Simulation summary

* Sn2CSe6 (C222), at 1.5 GPa: DFT-PBEsol theoretical band gap 0.00 eV
* ZnMgGe2O6 (R3, rhombohedral), -1.2% [11-20] uniaxial strain: DFT (LDA) theoretical smallest direct gap 3.102 eV
* InNi2Sb (P4/mmm, tetragonal): DFT-PBE (remark: doubtful) density of states within about 0.2 eV of the Fermi level 0.523 states/eV per atom
* GaInO3 (R3c, rhombohedral): DFT-PBEsol static dielectric constant 14.9
* InScO3 (P63/mmc, hexagonal): PET-MAD-S 1.6 (machine-learned potential) volume 12.8 Å³/atom
* CoHfGe2Si2 (R3m, rhombohedral): PET-MAD-S 1.6 (machine-learned potential) volume 16.1 Å³/atom
* AlGa2N3 (P3m1, trigonal): PET-MAD-S 1.6+D3(BJ) (machine-learned potential) formation energy -1.04 eV/atom
* Mo5HfCN5 (P3m1, trigonal): DFT-PBE density of states within about 0.4 eV of the Fermi level 0.410 states/eV per atom
* TaMo2VC4 (R3m, rhombohedral), -4.5% isotropic strain within the (10-10) plane: revPBE density of states within about 0.2 eV of the Fermi level 0.486 states/eV per atom
* Y3LaO6 (R3, rhombohedral), -1.5% isotropic strain within the (0001) plane: DFT-PBEsol volume 14.7 Å³/atom
* Mg3HgS2Se2 (Pmm2, orthorhombic): DFT (LDA) electron effective mass 0.17 m_e
* AlInO3 (R3c, rhombohedral): HSE06+D3(BJ) theoretical band gap 4.13 eV
* Mo3Ta2ZrC6 (P2/m, monoclinic), +2.4% (001) biaxial strain, out-of-plane dimension fixed: DFT-PBE density of states within about 0.4 eV of the Fermi level 0.436 states/eV per atom
* AlGaInP3 (Cm, monoclinic): DFT-r2SCAN volume 22.0 Å³/atom
* ZrWSiGe (Pmm2, orthorhombic), fixed WTiSiGe cell: DFT-r2SCAN mean distance to the nearest neighbour 2.593 Å, mean distance from the Zr site to its 12 nearest neighbours 2.820 Å
* MgTa (Pm-3m, cubic): EAM (force field) volume 19.6 Å³/atom
* ZnMgO2 (R-3m, rhombohedral), +1.2% [0001] uniaxial strain: DFT-PBE volume 10.0 Å³/atom
* LaCuOS (P4/nmm), +2% biaxial strain in the (001) plane: DFT-PBEsol volume 16.5 Å³/atom [expt.: unstrained LaCuOS (P4/nmm): volume 17.00 Å³/atom (diffraction)]
* InB3N4 (P-43m): DFT-r2SCAN theoretical smallest direct gap 3.865 eV
* Ge5C3 (P-43m, cubic), fixed Si5C3 cell: DFT-PBE density of states within about 0.2 eV of the Fermi level 0.063 states/eV per atom
* CdZnTe2 (P3m1): Stillinger-Weber (force field) volume 31.0 Å³/atom
* TaRu (R-3m): DFT-PBE (remark: doubtful: it includes the strain energy of another functional's geometry) formation energy 0.00 eV/atom
* CuRuCo2 (P-6m2, hexagonal): DFT-PBE Drude plasma energy (along c) 4.996 eV, resistivity times mean free path, ρλ (mean over directions) 7.029 10⁻¹⁶ Ω m², resistivity times mean free path, ρλ (in the basal plane) 6.444 10⁻¹⁶ Ω m², resistivity times mean free path, ρλ (along c) 8.585 10⁻¹⁶ Ω m²
* Li2AgGe (R-3m): DFT-r2SCAN density of states within about 0.4 eV of the Fermi level 0.161 states/eV per atom